| Crystal | Space group | Case | Functional | Remark | Result | experiment |
|---|---|---|---|---|---|---|
| W2SeTe3 | P3m1, #156 | under uniaxial strain of -1.2% in the [11-20] direction | r²SCAN | - | calculated direct gap Eg,dir 0.972 eV | - |
| MgSrBr4 | R-3m, #166 | - | PBE | - | heat of formation -1.71 eV atom⁻¹ | - |
| CoPtSi | F-43m, #216 | - | PBEsol | without LO-TO splitting | top zone-centre optical mode 388 cm^-1 | - |
| V2CoSe4 | C2/m, #12 | under uniaxial strain of +1% in the [100] direction | r²SCAN | - | average volume per atom 16.9 A^3/atom | - |
| wurtzite AlSb | P63mc | -0.75% biaxial strain in the (0001) plane | PBEsol | doubtful | static dielectric constant κ 12.9 | unstrained AlSb (F-43m): static permittivity = 12.04 |
| V2Ti3N5 | R-3m, #166 | under uniaxial strain of +1% in the [0001] direction | r²SCAN | doubtful | density of states within about 0.2 eV of the Fermi energy 0.490 states/eV per atom; strain energy Es 0.931 meV/atom | - |
| NiTiGeSi | Pmn2_1, #31 | - | SevenNet-0 (machine-learned potential) | - | average volume per atom 14.2 A^3/atom | - |
| SnNbSe2Te2 | P2/m, #10 | -3% isotropic strain within the (001) plane | PBE+D3(BJ) | - | average volume per atom 25.3 A^3/atom | - |
| CdHgSeTe | Pmm2 | - | PBE | - | bulk modulus B 39 GPa | - |
| AlGaN2 | P3m1, #156 | - | PBE | - | effective mass of electrons 0.23 mₑ | - |
| Ca3AsI3 perovskite | - | - | LDA | - | harmonic average of the effective mass of holes over crystal directions 0.286 mₑ; Hill-averaged shear modulus GH 23.28 GPa; Young's modulus E in the Hill approximation 57.78 GPa; elastic constant C11 89.16 GPa; elastic constant C12 11.16 GPa | - |
| Sb2S3 | - | sheet | LDA | - | IP 5.79 eV | - |